First-principles data

Ti₂AgAl₃ intermetallic (space group No. 65); GGA-PBEsol; θ_D^el 488.0 K
Al₄NP₂As (space group No. 38); GGA-PBEsol; θ_D^el 491.4 K
ordered Ba₀.₅Sr₀.₅Ag₂ (space group No. 71); GGA-PBEsol; θ_D^el 180.1 K
BaMoO4 (space group I41/amd); PET-OMAD-S (machine-learned potential); θ_D^el 217.6 K [experiment: BaMoO4 (I41/a): Debye temperature = 295 K (calorimetric, relaxation calorimetry at very low temperatures)]
Ge₃N₂O₃ (space group No. 63); Hartree-Fock+SOC (remark: doubtful: it relaxed to a cell whose proportions differ from the given one's by over 8%); θ_D^el 693.0 K
VWGe₄ (vanadium tungsten germanide) (space group No. 12); GGA-PBEsol; θ_D^el 492.7 K
Bi₂OTe₂ (space group No. 36); GGA-PBEsol; θ_D^el 148.3 K
monoclinic WP₂; GGA-PBEsol; θ_D^el 494.2 K [experiment: WP2 (orthorhombic Cmc2_1, Cmc21): Debye temperature = 564 K (single crystal, calorimetric, heat capacity)]
Cu₂SiSeTe₂ (space group No. 36); GGA-PBEsol; θ_D^el 253.4 K
NbRhCo₂ intermetallic (space group No. 123); GGA-PBEsol; θ_D^el 539.3 K
GaGeSb (space group No. 166); GGA-PBEsol; θ_D^el 259.9 K
M'-type TaLuO₄; GGA-PBEsol; θ_D^el 391.6 K